HOY in #70 by MACE-MPA-0 (machine-learned potential) → volume 14.2 Å³/atom
MoS6W2, nanosheet by HSE06@PBE → ionization energy 5.97 eV
Co6Nb3NiW3 in #8 by PET-OMat-S (machine-learned potential) → formation energy -0.12 eV/atom
Cd3Cu3TiV in #99 by MS2 → density of states within about 0.2 eV of the Fermi level 0.570 states/eV per atom, spin polarisation near the Fermi level -31.00 %, largest spin moment on one atom 2.000 μB
AlN in #225 by PET-OMAD-S (machine-learned potential) (remark: without LO-TO splitting) → highest zone-center phonon frequency 452 cm-1; vs lab value: AlN (F-43m): highest zone-centre phonon 646 cm⁻¹ (film, infrared spectroscopic ellipsometry)
AlGaInP3 in #44, +1% (001) biaxial strain by DFT (PBE) → energy relative to the unstrained cell 1.499 meV/atom, mean in-plane stress, positive in tension 1.090 GPa
A7 Sb by DFT (PBE) → shear modulus (Hill average) 23.27 GPa, Young's modulus (Hill average) 56.80 GPa, elastic constant C11 88.23 GPa, elastic constant C12 23.60 GPa, elastic constant C13 19.65 GPa, elastic constant C33 34.67 GPa; vs lab value: shear modulus 19.8 GPa, Young's modulus 77.759 GPa, C11 101.3 GPa (single crystal, 295 K), C12 32.2 GPa (α-As type), C13 26.4 GPa (single crystal, ultrasonic pulse echo), C33 45 GPa (single crystal, 295 K)
GeN4SiSn in #6, +0.5% axial strain in the [100] direction by DFT (PBEsol) → energy relative to the unstrained cell 0.109 meV/atom, uniaxial stress, positive in tension 0.697 GPa
O10Ta3V in #6, +1.6% equibiaxial strain in (001), other strain components zero by DFT (r2SCAN) → mean distance to the nearest neighbour 1.848 Å, shortest distance from V to its first shell of neighbours 1.601 Å, longest distance from V to its first shell of neighbours 1.759 Å
CoNiCu in Imm2 by DFT (PBE) → net magnetic moment 0.76 μB/atom
In3Al2N4Sb in Cm by hybrid DFT (HSE06) → calculated band gap 0.00 eV
CrNbS2Se2 in #10, +2.4% axial strain in the [010] direction by rev-vdW-DF2 → net magnetic moment 0.42 μB/atom
Zr3WN4 in P-6m2 by DFT (r2SCAN) → density 9.250 g/cm³, mean distance to the nearest neighbour 2.217 Å, lattice constant a 3.077 Å, lattice constant c 11.24 Å, mean distance from the W site to its 6 nearest neighbours 2.174 Å
CdHg5Te6 in P31m by Stillinger-Weber (force field) → elastic constant C44 13.80 GPa, Poisson's ratio (Hill average) 0.339, longitudinal speed of sound in a polycrystal 2.852 km/s, transverse speed of sound in a polycrystal 1.407 km/s, elastic Debye temperature 145.6 K
Fe2GeLaSi in #129 by DFT (PBE) → formation energy -0.41 eV/atom
MgO6Sr2W in #124 by revPBE (remark: doubtful: it includes the strain energy of another functional's geometry) → formation energy -2.69 eV/atom